Sn3STe2 (I4/mmm, no. 139) by MACE-MPA-0 (machine-learned potential) => polycrystalline shear modulus in the Voigt-Reuss-Hill approximation 19.80 GPa, VRH-averaged elastic modulus E 51.20 GPa, second-order elastic constant C11 67.63 GPa, second-order elastic constant C12 42.39 GPa, second-order elastic constant C13 14.35 GPa, second-order elastic constant C33 93.48 GPa
Zr3Cu4Ga2 (P-62m, no. 189) by SevenNet-0 (machine-learned potential) => polycrystalline shear modulus in the Voigt-Reuss-Hill approximation 34.75 GPa, VRH-averaged elastic modulus E 95.70 GPa, second-order elastic constant C11 161.3 GPa, second-order elastic constant C12 109.3 GPa, second-order elastic constant C13 115.8 GPa, second-order elastic constant C33 163.7 GPa
dicesium sodium yttrium hexachloride (Fm-3m, no. 225), on the lattice of Cs2NaLaCl6 by PET-MAD-S 1.6 (machine-learned potential) => polycrystalline shear modulus in the Voigt-Reuss-Hill approximation 9.68 GPa, VRH-averaged elastic modulus E 23.71 GPa, second-order elastic constant C11 30.39 GPa, second-order elastic constant C12 6.37 GPa, second-order elastic constant C44 8.37 GPa, Voigt-Reuss-Hill Poisson ratio ν_VRH 0.225
cubic dimagnesium silicide by PBE+D3 => polycrystalline shear modulus in the Voigt-Reuss-Hill approximation 47.91 GPa, VRH-averaged elastic modulus E 112.2 GPa, second-order elastic constant C11 120.2 GPa, second-order elastic constant C12 25.19 GPa, second-order elastic constant C44 48.17 GPa [measured: shear modulus 47.6 GPa (single crystal, isotropic average of measured single-crystal elastic constants), Young's modulus 117 GPa, C11 121 GPa (300 K), C12 22 GPa, C44 46 GPa]